formula; space group; case; theory; remark; result; expt.
tetragonal Cs2RbNbOF5; I4mm, no. 107; -; AM05; doubtful: the average over energy may be far from the value at the Fermi level itself, and can even change the other way; DOS near EF (about ±0.2 eV) 0.548 states/eV per atom; -
hexagonal Ta4InC2P; P-6m2, no. 187; neutral tantalum vacancy (site 2 of 2), 32 atoms per supercell; r²SCAN; -; "mean outward relaxation of the nearest neighbours around the defect -0.002 angstrom; largest host-atom relaxation distance 0.088 angstrom"; -
rhombohedral LaH2I; R-3m, no. 166; two-dimensional crystal, 1 ML; r2SCAN+rVV10; -; calculated lowest direct band-gap energy E_dir 3.004 eV; -
cubic Cs2AgIrCl6; Fm-3m, no. 225; (1 1 0) surface, 7.1 Å thin film; optB88-vdW; -; ionization energy 5.50 eV; -
ruthenium diboride; -; film with its surfaces parallel to the (100) planes, thickness t ≈ 10 Å; GGA-PBEsol; -; vacuum work function 5.08 eV; -
hexagonal RbZnP; P6_3/mmc, no. 194; (11-20) surface, 4.1 Å thin film; HSE; -; surface formation energy 0.36 J/m^2; -
zircon-type lutetium orthovanadate; -; tantalum dopant on a lutetium site, 1/6 substitution; r²SCAN; -; substitution energy E_sub 4.37 eV; -
cubic MnGa12; Im-3, no. 204; (0 0 1) surface, 3.7 Å thin film; PBEsol+DMFT; -; "largest screened d-shell local moment in the paramagnetic phase 3.313 Bohr magnetons; max. d-shell μ_inst 3.499 Bohr magnetons"; -
monoclinic Nb3ReSe8; Cm, no. 8; two-dimensional crystal, 1 ML; HSEsol; -; magnetic moment 0.17 μ_B/atom; -
orthorhombic magnesium orthosilicate; Cmc2_1, no. 36; rhenium dopant on a silicon site, 1/6 substitution; MVS; -; "M_tot per cell 3.024 Bohr magnetons; maximum local spin moment 2.372 Bohr magnetons"; -
tetragonal RuRh3; I4/mmm, no. 139; -; PET-OMAD-S (machine-learned potential); -; lowest q = 0 optical phonon frequency ν_opt (minus sign if imaginary) 138.7 cm-1; -
monoclinic InAsS; P2_1/m, no. 11; silicon dopant on an arsenic site, 1/8 substitution; LDA; doubtful: it includes the strain energy of another functional's geometry; substitution energy E_sub 0.64 eV; -
orthorhombic magnesium aluminate; Cmcm, no. 63; carbon dopant on an oxygen site (next to 3 Al), 6.25% C doping; r²SCAN; doubtful: two programs disagree under PBEsol; maximum local spin moment 1.049 Bohr magnetons; -
monoclinic V2IrCoSi2; Pm, no. 6; neutral vanadium vacancy (site 4 of 8), 48 atoms per supercell; GGA-PBEsol; -; "M_tot per cell 0.925 Bohr magnetons; maximum local spin moment 0.328 Bohr magnetons"; -
Ta8Rh; I4/mmm; (100) surface, 9.7 Å film; HSEsol; doubtful: it includes the strain energy of another functional's geometry; surface formation energy 3.43 J/m^2; -
cubic strontium titanate; Pm-3m, no. 221; gadolinium dopant on a titanium site, 12.5% Gd doping; HSE; doubtful; calculated widest band gap in the vicinity of the Fermi level 2.892 eV; SrTiO3 (Pm-3m): band gap 3.26 eV (an indirect gap, at a low temperature, by optical absorption, on a single crystal)
tetragonal Pt12GaPbAl2; I4/mmm, no. 139; -; GGA-PBEsol; -; bulk elastic modulus 238 GPa; -
hexagonal NbCrSi; P-62m, no. 189; (10-10) surface, 11.4 Å thin film; r²SCAN; -; "DOS near EF (about ±0.2 eV) 0.453 states/eV per atom; near-EF spin polarization -40.05 %; maximum local spin moment 2.885 Bohr magnetons"; -
hexagonal NbMoN2; P6_3/mmc, no. 194; (11-20) surface, 7.2 Å thin film; MS-B86bl; -; DOS near EF (about ±0.2 eV) 0.610 states/eV per atom; -
molybdenum; -; film with its surfaces parallel to the (001) planes, thickness ≈ 8 Å, Fe substituted for the outermost Mo; HSE12s; -; magnetic moment 0.51 μ_B/atom; -
monoclinic La2AgSi2; C2/m, no. 12; (0 1 0) surface, 8.9 Å thin film; GGA-PBEsol; -; "average nearest-neighbor distance ⟨dNN⟩ 2.687 angstrom; film thickness t from the outermost nuclear positions 6.731 angstrom; shortest nearest-neighbor distance 2.372 angstrom"; -
rhombohedral Hf5Al2N3; R-3m, no. 166; neutral carbon in an interstitial position, 40-atom cell, chemical potentials of the pure elements; GGA-PBEsol; -; formation energy 0.95 eV; -
rhombohedral Sc4Rh2NiGa; R-3m, no. 166; (10-10) surface, 3.9 Å thin film; HSE; doubtful: it includes the strain energy of another functional's geometry; surface formation energy 1.55 J/m^2; -
tetragonal Mg2Rh4SnGe; P4/mmm, no. 123; neutral magnesium antisite on the tin site, 32-atom cell, chemical potentials of the pure elements; HSE; doubtful: it includes the strain energy of another functional's geometry; formation energy -0.47 eV; -